compound, space group, system, functional, remark, result, lab value
Ge2BiAsTe5, P3m1, -, rev-vdW-DF2, -, directionally averaged hole effective mass (harmonic mean) 0.056 m0, -
ordered Sn0.5Ge0.5S, Cm, -, PET-OMat-S (machine-learned potential), -, Hill-averaged shear modulus G_H 19.36 GPa; E_VRH 48.85 GPa; ν_H 0.261; v_L (polycrystal) 3.635 km s⁻¹; polycrystalline transverse sound velocity 2.066 km s⁻¹; Θ_D (elastic) 239.1 K, -
K4HgCS, R3m, (0001)-plane biaxial strain: +1%, GGA-PBE, doubtful: the gap is so narrow that the bands may be crossed or inverted, calculated VBM–CBM gap 0.1 eV, -
iridium, -, -, r²SCAN, -, average volume per atom 14 Å^3/atom, volume = 14.15 Å³/atom (diffraction)
Bi2SeTe2, -, nanosheet, HSEsol, -, EA 4.5 eV, -
Mn6GaSn, P-6m2, FM state, AM05, -, calculated VBM–CBM gap 0.0 eV, -
ZnGeO2, Cmc21, -, HSE06@PBE, -, calculated VBM–CBM gap 2.4 eV, -
TiNb2N3, P4/mmm, -, WC, -, density of states N(E) averaged over approximately E_F ± 0.4 eV 0.480 states/eV per atom, -
K2SnCSiO7, P2_1/m, -, r²SCAN, doubtful: it includes the strain energy of another functional's geometry, E_f -2.2 eV atom⁻¹, -
AlAs, F-43m, on the lattice of AlP, GGA-PBEsol, -, m_e* 0.29 m0, "unstrained AlAs (F-43m): electron mass = 0.35 m_e (density-of-states, approximate)"
ordered In0.5Ga0.5Sb, P3m1, (0001)-plane biaxial strain: +2%, GGA-PBEsol, -, wavenumber of the lowest-lying optical phonon at the Brillouin zone centre (negative if imaginary) 31.77 cm^-1, -
Pt6AgIn, P4/mmm, +1% biaxial strain in the (110) plane, r²SCAN, -, a 4.006 Å; length of lattice vector c 8.030 Å; crystallographic density D_x 17.96 g/cm3; avg. NN distance r_NN 2.803 Å; shortest center-to-vertex distance in the Ag coordination polyhedron 2.803 Å; longest Ag bond length in the first coordination shell 2.862 Å, -
CoCuSn2, P-3m1, (11-20)-plane biaxial strain: -0.5%, PET-MAD-S 1.6 (machine-learned potential), -, average volume per atom 18 Å^3/atom, -
wurtzite cadmium(II) telluride, -, -, PBEsol+D3(BJ), -, C33 71.83 GPa; C44 8.87 GPa; ν_H 0.408; v_L (polycrystal) 3.133 km s⁻¹; polycrystalline transverse sound velocity 1.236 km s⁻¹; Θ_D (elastic) 130.6 K, "CdTe (phase not stated): Debye temperature = 158 K (low-temperature limit); CdTe (zincblende, F-43m): Poisson's ratio = 0.41, longitudinal speed of sound = 3.4 km/s (300 K), transverse speed of sound = 1.7 km/s (300 K)"
CdZn3S3Te, P3m1, -, GGA-PBEsol, -, a 3.991 Å; length of lattice vector c 13.16 Å; crystallographic density D_x 4.869 g/cm3; avg. NN distance r_NN 2.388 Å, -
PdAuSn8, C222, (010)-plane biaxial strain: -1.6%, PET-MAD-S 1.6 (machine-learned potential), -, average volume per atom 25 Å^3/atom, -